First-principles data

formula & space group & functional & shear modulus μ [GPa] & modulus of elasticity [GPa] & expt. \\
\hline
Ba1 Cs2 O4 Si1 & No. 64 & r²SCAN & 15 & 40 & - \\
SrCaPb2O6 & R3 & r²SCAN & 43 & 113 & - \\
Mo3 S20 Se2 & No. 1 & r2SCAN+rVV10 & 11 & 29 & - \\
Ni2 O7 Y2 & No. 2 & r²SCAN & 38 & 98 & - \\
Al7 O12 Sc1 & No. 7 & r²SCAN & 142 & 356 & - \\
Mo1 O3 & No. 197 & r2SCAN+U & 32 & 76 & - \\
cubic NiO & - & r²SCAN & 101 & 262 & shear modulus 90.8 GPa (at 298 K, from the elastic constants), Young's modulus 231.9 GPa (single crystal, 298 K) \\
C3 In2 N6 & No. 162 & r²SCAN & 26 & 68 & - \\
Au3 Cu1 & No. 217 & r²SCAN & 20 & 59 & - \\
N5 Sc3 Ti3 & No. 12 & GGA-PBEsol & 139 & 342 & - \\
Cu3 Li1 & No. 194 & GGA-PBEsol & 47 & 123 & - \\
B4 Bi1 O12 Sc3 & No. 146 & r²SCAN & 57 & 151 & - \\
Ti6CN3 & P21/m & r²SCAN & 121 & 306 & - \\
bismite (Bi$_{2}$O$_{3}$) & - & GGA-PBEsol & 32 & 83 & Bi2O3 (β (tetragonal)): Young's modulus 90 GPa (490 nm film on fused quartz, (021) oriented, nanoindentation) \\
LaMgSiPS6 & R3 & r²SCAN & 10 & 25 & - \\
Ag6 F12 Y1 & No. 148 & r²SCAN & 13 & 35 & - \\
Al2 Be1 N4 Sn1 & No. 7 & r²SCAN & 115 & 286 & - \\
Hf4 N9 Rb1 Ta2 & No. 63 & r²SCAN & 38 & 99 & - \\
Ag1 O6 Te1 V1 & No. 163 & r²SCAN & 28 & 75 & - \\
As12 Sn3 Sr14 & No. 146 & r2SCAN+rVV10 & 27 & 66 & - \\
Ir2 Ni9 Zn1 & No. 164 & r²SCAN & 101 & 263 & - \\
Hf3 K1 N5 Sc1 & No. 160 & r²SCAN & 112 & 275 & - \\
Mo1 Ta1 W2 & No. 51 & r²SCAN & 128 & 333 & - \\
O1 Sc4 Sn1 & No. 15 & r²SCAN & 42 & 108 & - \\
Bi9 Pb8 Te9 & No. 44 & r2SCAN+rVV10 & 18 & 47 & - \\
N17 Nb16 & No. 119 & r²SCAN & 219 & 537 & - \\
Al1 Li1 Mg1 Zr1 & No. 216 & r²SCAN & 31 & 80 & - \\
Lu4 Te5 & No. 87 & r²SCAN & 34 & 83 & - \\
Hf2 La1 N3 & No. 164 & GGA-PBEsol & 151 & 366 & - \\
In1 Li3 Sb2 & No. 122 & r2SCAN+rVV10 & 24 & 57 & - \\
BeGa23Nb5PO48 & P1 & r²SCAN & 78 & 203 & - \\
Y6Ge17 & P-62m & r²SCAN & 40 & 102 & - \\